Simulation summary

DFT-LDA run on Ir₂MnTiBr₁₂ [C2, monoclinic] finished: computed band-gap energy = 0.38 eV
DFT (PBE) run on GeSi6C6Sn [Cm], neutral Si vacancy (site 3 of 6), 42-atom cell finished: mean density of states in a window of roughly ±0.4 eV centred on E_F = 0.200 states/eV per atom
DFT (PBEsol) run on Ag₂Li₃ (110) surface [P4/mmm, tetragonal], film thickness 8.9 Å finished: workfunction = 3.40 eV
DFT (PBEsol) run on c-silicon (111) surface, 12.6 Å slab, dangling bonds saturated with H finished: ionization potential = 4.73 eV
DFT (PBE) run on ordered In₀.₇₅Ga₀.₂₅As [P4̄3m, cubic], neutral missing As atom (v_As), 32 atoms/cell finished: avg. 1NN radial relaxation around the defect (+ outward, − inward) = -0.169 Å, maximum atomic displacement in the host lattice = 0.527 Å
r2SCAN meta-GGA run on Al₂GaInSb₄ [P222, orthorhombic] finished: mean density of states in a window of roughly ±0.4 eV centred on E_F = 0.346 states/eV per atom
DFT (PBEsol) run on NiRuGe₂ (100) surface [Pmn2₁, orthorhombic], film thickness 7.9 Å finished: mean nearest-neighbour distance = 2.364 Å, geometric slab thickness excluding atomic radii = 6.301 Å, smallest interatomic separation = 2.310 Å
PBE+D4 run on Zn₃CdS₃Se [P3m1, trigonal], neutral missing Zn atom (v_Zn) (next to 4 S), +3% biaxial epitaxial strain on (0001) (ordered-phase indexing), 32-atom simulation cell, elemental phases as reference (remark: doubtful: it includes the strain energy of another functional's geometry) finished: formation energy = 4.01 eV
DFT (PBE) run on MnBe₂ (101̄0) surface [P6₃/mmc, hexagonal], film thickness 7.1 Å (remark: doubtful) finished: mean density of states in a window of roughly ±0.2 eV centred on E_F = 0.791 states/eV per atom
PBE+D3(BJ) run on 3R-tantalum disulfide, two-dimensional crystal, N = 2 layers finished: workfunction = 5.96 eV [expt.: TaS2 (P63/mmc): work function = 5.6 eV]
r2SCAN meta-GGA run on Mg5ZnO6 [C2/m], Cu substituting for Mg (site 2 of 3), 10% Cu finished: a-axis length = 15.43 Å, b-axis lattice constant = 2.990 Å, c = 5.143 Å, average distance from the dopant site to its 6 nearest neighbors = 2.124 Å, atomic volume change ΔΩ/Ω_0 = 0.334 %
PET-MAD-S 1.6 (machine-learned potential) run on Hf2Zr2CN2 [R3m], neutral Hf interstitial, 28-atom cell, from the pure elements finished: formation energy = 6.81 eV